Simulation summary

MoNbTe4 [P-6m2, hexagonal] | rVV10 | volume per atom: 27.3 Å³ per atom
Cs3TlF4 [R3m], -1% biaxial strain in the (0001) plane | PBEsol | volume per atom: 25.5 Å³ per atom
Ca3BPO3 [P63/mmc, hexagonal] | MACE-MPA-0+D3(BJ) (machine-learned potential) | volume per atom: 15.8 Å³ per atom
YCuMnGe2 [I-4m2], -0.75% uniaxial strain along [110] | HISS | volume per atom: 17.9 Å³ per atom
GaAu2Ti3 [P4/mmm, tetragonal] | PBEsol | volume per atom: 15.9 Å³ per atom
CoCr2 [Fd-3m, cubic], (111) plane strained biaxially by -1% | r2SCAN | volume per atom: 11.1 Å³ per atom
HgCd2SeTeS [C2, monoclinic] | PBEsol+D3(BJ) | volume per atom: 28.3 Å³ per atom
WNbSSe3 [P3m1, trigonal], (0001) plane strained biaxially by -0.8% | HSE06+D3(BJ) | volume per atom: 18.8 Å³ per atom
Au2W [Immm, orthorhombic] | PET-OMat-S (machine-learned potential) | volume per atom: 16.9 Å³ per atom
Ag3Au2 [Immm, orthorhombic] | PBEsol | volume per atom: 16.8 Å³ per atom
AlScN2 [Cmmm, orthorhombic] | PET-OMAD-S (machine-learned potential) | volume per atom: 9.9 Å³ per atom
calcium fluoride (CaF2) [P42/mnm, tetragonal] | MS-PBEl | volume per atom: 16.8 Å³ per atom; vs measured: CaF2 (Fm-3m): volume 13.50 Å³/atom (100 K, diffraction)